Calculated properties

r2SCAN run on InGa3AsP3 (No. 38) finished: G_VRH = 46.89 GPa, Hill Young's modulus E_H = 117.0 GPa, isotropic Poisson ratio (VRH) = 0.248, Vickers hardness predicted by an empirical model = 7.080 GPa, polycrystalline longitudinal sound velocity = 5.517 km s⁻¹
MACE-MPA-0 (machine-learned potential) run on Cu2HgPbSe2Te2 (No. 5) finished: G_VRH = 10.47 GPa, Hill Young's modulus E_H = 28.87 GPa, isotropic Poisson ratio (VRH) = 0.379, polycrystalline longitudinal sound velocity = 2.828 km s⁻¹, transverse sound velocity v_t of the polycrystalline aggregate = 1.247 km s⁻¹, Debye temperature from elastic constants = 136.0 K
PET-OMat-S (machine-learned potential) run on BaCoCu2 (No. 166) finished: G_VRH = 17.68 GPa, Hill Young's modulus E_H = 47.44 GPa, stiffness matrix element C11 = 122.6 GPa, stiffness matrix element C12 = 46.33 GPa, stiffness matrix element C13 = 15.03 GPa, stiffness matrix element C33 = 75.79 GPa
PET-OMat-S (machine-learned potential) run on Zr3Pt4Ge4 (Immm) finished: G_VRH = 58.66 GPa, Hill Young's modulus E_H = 157.0 GPa, isotropic Poisson ratio (VRH) = 0.338, polycrystalline longitudinal sound velocity = 4.553 km s⁻¹, transverse sound velocity v_t of the polycrystalline aggregate = 2.251 km s⁻¹, Debye temperature from elastic constants = 289.6 K
EAM (force field) run on Ag2AuCu5 (No. 71) finished: G_VRH = 25.17 GPa, Hill Young's modulus E_H = 70.49 GPa, largest normal-mode wavenumber at the simulation cell's Brillouin-zone center = 217.2 1/cm, energy relative to the ordered Cmmm structure = -9.981 meV per atom, isotropic Poisson ratio (VRH) = 0.400, polycrystalline longitudinal sound velocity = 3.760 km s⁻¹
LDA run on Cs3Ag2I (No. 123) (remark: doubtful: it relaxed to a cell whose proportions differ from the given one's by over 8%) finished: G_VRH = 8.74 GPa, Hill Young's modulus E_H = 22.15 GPa, stiffness matrix element C11 = 23.14 GPa, stiffness matrix element C12 = 13.27 GPa, stiffness matrix element C13 = 10.49 GPa, stiffness matrix element C33 = 28.07 GPa
PET-OMAD-S (machine-learned potential) run on InGa3PAs2Sb (No. 1) finished: G_VRH = 32.24 GPa, Hill Young's modulus E_H = 81.93 GPa, isotropic Poisson ratio (VRH) = 0.270, Vickers hardness predicted by an empirical model = 4.869 GPa, polycrystalline longitudinal sound velocity = 4.406 km s⁻¹, transverse sound velocity v_t of the polycrystalline aggregate = 2.472 km s⁻¹
MACE-MPA-0 (machine-learned potential) run on ZrTi2Pt (No. 40) finished: G_VRH = 45.03 GPa, Hill Young's modulus E_H = 123.6 GPa, isotropic Poisson ratio (VRH) = 0.372, polycrystalline longitudinal sound velocity = 4.943 km s⁻¹, transverse sound velocity v_t of the polycrystalline aggregate = 2.230 km s⁻¹, Debye temperature from elastic constants = 288.3 K
MACE-MPA-0 (machine-learned potential) run on VPtGa (No. 63) finished: G_VRH = 42.95 GPa, Hill Young's modulus E_H = 118.5 GPa, isotropic Poisson ratio (VRH) = 0.380, polycrystalline longitudinal sound velocity = 4.301 km s⁻¹, transverse sound velocity v_t of the polycrystalline aggregate = 1.893 km s⁻¹, Debye temperature from elastic constants = 260.4 K
SevenNet-l3i5 (machine-learned potential) run on palladium finished: G_VRH = 53.12 GPa, Hill Young's modulus E_H = 144.0 GPa, stiffness matrix element C11 = 204.0 GPa, stiffness matrix element C12 = 147.3 GPa, stiffness matrix element C44 = 80.80 GPa, isotropic Poisson ratio (VRH) = 0.355; vs measured: shear modulus = 46 GPa, Young's modulus = 123 GPa (fcc), C11 = 227 GPa (cubic, single crystal, 298 K, adiabatic), C12 = 176.04 GPa (fcc, single crystal, 300 K, adiabatic), C44 = 71.37 GPa (single crystal, 293 K, ultrasonic), Poisson's ratio = 0.39 (polycrystal, 295 K)
MACE-MPA-0 (machine-learned potential) run on Ce2IrRh5B2 (I4/mmm) finished: G_VRH = 59.26 GPa, Hill Young's modulus E_H = 161.6 GPa, stiffness matrix element C11 = 274.5 GPa, stiffness matrix element C12 = 173.8 GPa, stiffness matrix element C13 = 139.8 GPa, stiffness matrix element C33 = 316.2 GPa
PET-OMat-S (machine-learned potential) run on 4H-germanium (No. 194) finished: G_VRH = 41.10 GPa, Hill Young's modulus E_H = 98.45 GPa, stiffness matrix element C11 = 113.2 GPa, stiffness matrix element C12 = 31.02 GPa, stiffness matrix element C13 = 17.96 GPa, stiffness matrix element C33 = 128.1 GPa; vs measured: Ge (Fd-3m): shear modulus = 54.8 GPa, Young's modulus = 130 GPa
PET-OMAD-S (machine-learned potential) run on Cd4SiGe3N8 (No. 81) finished: G_VRH = 71.22 GPa, Hill Young's modulus E_H = 186.0 GPa, stiffness matrix element C11 = 240.8 GPa, stiffness matrix element C12 = 123.8 GPa, stiffness matrix element C13 = 133.6 GPa, stiffness matrix element C33 = 185.2 GPa
SevenNet-l3i5 (machine-learned potential) run on Hf6NiAs2 (No. 189) finished: G_VRH = 36.64 GPa, Hill Young's modulus E_H = 100.0 GPa, stiffness matrix element C11 = 172.9 GPa, stiffness matrix element C12 = 113.4 GPa, stiffness matrix element C13 = 99.28 GPa, stiffness matrix element C33 = 149.1 GPa
EAM (force field) run on CoNi7 (No. 139) finished: G_VRH = 82.66 GPa, Hill Young's modulus E_H = 215.0 GPa, stiffness matrix element C11 = 241.5 GPa, stiffness matrix element C12 = 149.1 GPa, stiffness matrix element C13 = 149.0 GPa, stiffness matrix element C33 = 241.4 GPa
PET-MAD-S 1.6+D3(BJ) (machine-learned potential) run on ZnTl3AsSe4 (No. 1) finished: G_VRH = 16.85 GPa, Hill Young's modulus E_H = 43.06 GPa, isotropic Poisson ratio (VRH) = 0.278, polycrystalline longitudinal sound velocity = 2.802 km s⁻¹, transverse sound velocity v_t of the polycrystalline aggregate = 1.554 km s⁻¹, Debye temperature from elastic constants = 169.2 K
PET-OMAD-S (machine-learned potential) run on Ca2Ir4ZnGa3 (No. 115) finished: G_VRH = 32.91 GPa, Hill Young's modulus E_H = 90.91 GPa, stiffness matrix element C11 = 163.7 GPa, stiffness matrix element C12 = 85.13 GPa, stiffness matrix element C13 = 123.0 GPa, stiffness matrix element C33 = 186.9 GPa
MACE-MPA-0 (machine-learned potential) run on CsCrS2O8 (No. 147) finished: G_VRH = 22.24 GPa, Hill Young's modulus E_H = 54.35 GPa, stiffness matrix element C11 = 73.15 GPa, stiffness matrix element C12 = 10.48 GPa, stiffness matrix element C13 = 19.27 GPa, stiffness matrix element C33 = 50.34 GPa
MACE-MPA-0 (machine-learned potential) run on FeCoAl4O8 (No. 216) (remark: not the ground state) finished: G_VRH = 78.57 GPa, Hill Young's modulus E_H = 206.9 GPa, stiffness matrix element C11 = 251.2 GPa, stiffness matrix element C12 = 156.3 GPa, stiffness matrix element C44 = 110.2 GPa, isotropic Poisson ratio (VRH) = 0.317
r2SCAN run on Y3FeInS7 (No. 173) finished: G_VRH = 35.19 GPa, Hill Young's modulus E_H = 90.00 GPa, stiffness matrix element C11 = 111.8 GPa, stiffness matrix element C12 = 39.83 GPa, stiffness matrix element C13 = 44.23 GPa
MACE-MPA-0 (machine-learned potential) run on Zr2PdAu3 (No. 99) finished: G_VRH = 46.23 GPa, Hill Young's modulus E_H = 125.7 GPa, stiffness matrix element C11 = 161.2 GPa, stiffness matrix element C12 = 142.8 GPa, stiffness matrix element C13 = 114.4 GPa, stiffness matrix element C33 = 313.9 GPa
rVV10 run on carbon disulfide (No. 136) finished: G_VRH = 1.79 GPa, Hill Young's modulus E_H = 4.97 GPa, stiffness matrix element C11 = 7.87 GPa, stiffness matrix element C12 = 7.40 GPa, stiffness matrix element C13 = 6.75 GPa
MACE-MPA-0 (machine-learned potential) run on Ba2Co3P3 (No. 71) finished: G_VRH = 34.37 GPa, Hill Young's modulus E_H = 87.96 GPa, isotropic Poisson ratio (VRH) = 0.280, polycrystalline longitudinal sound velocity = 4.483 km s⁻¹, transverse sound velocity v_t of the polycrystalline aggregate = 2.480 km s⁻¹, Debye temperature from elastic constants = 301.9 K
PBEsol run on AgH2OCl (No. 51) finished: G_VRH = 5.39 GPa, Hill Young's modulus E_H = 15.43 GPa, isotropic Poisson ratio (VRH) = 0.430, polycrystalline longitudinal sound velocity = 3.295 km s⁻¹, transverse sound velocity v_t of the polycrystalline aggregate = 1.155 km s⁻¹
PET-OMat-S (machine-learned potential) run on Fe6AlSi (No. 187) finished: G_VRH = 56.53 GPa, Hill Young's modulus E_H = 150.9 GPa, stiffness matrix element C11 = 247.4 GPa, stiffness matrix element C12 = 141.2 GPa, stiffness matrix element C13 = 78.30 GPa, stiffness matrix element C33 = 278.0 GPa
MACE-MPA-0 (machine-learned potential) run on Na2YSbO4 (P2/m) finished: G_VRH = 40.85 GPa, Hill Young's modulus E_H = 103.6 GPa, isotropic Poisson ratio (VRH) = 0.268, polycrystalline longitudinal sound velocity = 5.306 km s⁻¹, transverse sound velocity v_t of the polycrystalline aggregate = 2.988 km s⁻¹, Debye temperature from elastic constants = 405.4 K
PET-OMAD-S (machine-learned potential) run on In2Sb5 (No. 166) finished: G_VRH = 8.61 GPa, Hill Young's modulus E_H = 24.45 GPa, stiffness matrix element C11 = 77.51 GPa, stiffness matrix element C12 = 50.66 GPa, stiffness matrix element C13 = 41.55 GPa, stiffness matrix element C33 = 52.00 GPa
PET-OMat-S (machine-learned potential) run on YSc2InN4 (Cm) finished: G_VRH = 102.2 GPa, Hill Young's modulus E_H = 254.4 GPa, isotropic Poisson ratio (VRH) = 0.245, polycrystalline longitudinal sound velocity = 7.286 km s⁻¹, transverse sound velocity v_t of the polycrystalline aggregate = 4.232 km s⁻¹, Debye temperature from elastic constants = 598.8 K
CHGNet 0.3.0 (machine-learned potential) run on BaFeIrO6 (No. 149), at 1.5 gigapascals finished: G_VRH = 18.67 GPa, Hill Young's modulus E_H = 51.23 GPa, stiffness matrix element C11 = 107.5 GPa, stiffness matrix element C12 = 65.94 GPa, stiffness matrix element C13 = 49.07 GPa, stiffness matrix element C33 = 76.58 GPa
PET-OMat-S (machine-learned potential) run on VMoSiC3 (No. 156) finished: G_VRH = 56.42 GPa, Hill Young's modulus E_H = 154.8 GPa, stiffness matrix element C11 = 291.9 GPa, stiffness matrix element C12 = 131.7 GPa, stiffness matrix element C13 = 155.8 GPa, stiffness matrix element C33 = 352.8 GPa
SevenNet-0 (machine-learned potential) run on Fe2Co3Pd4 (C2/m) (remark: doubtful: it relaxed to a cell whose proportions differ from the given one's by over 8%) finished: G_VRH = 41.04 GPa, Hill Young's modulus E_H = 113.0 GPa, isotropic Poisson ratio (VRH) = 0.377, polycrystalline longitudinal sound velocity = 4.589 km s⁻¹, transverse sound velocity v_t of the polycrystalline aggregate = 2.040 km s⁻¹, Debye temperature from elastic constants = 288.8 K
PET-MAD-S 1.6 (machine-learned potential) run on LaHg2Cd (No. 225), fixed LaHg2Tl cell finished: G_VRH = 13.65 GPa, Hill Young's modulus E_H = 37.28 GPa, stiffness matrix element C11 = 63.76 GPa, stiffness matrix element C12 = 37.48 GPa, stiffness matrix element C44 = 14.00 GPa, isotropic Poisson ratio (VRH) = 0.366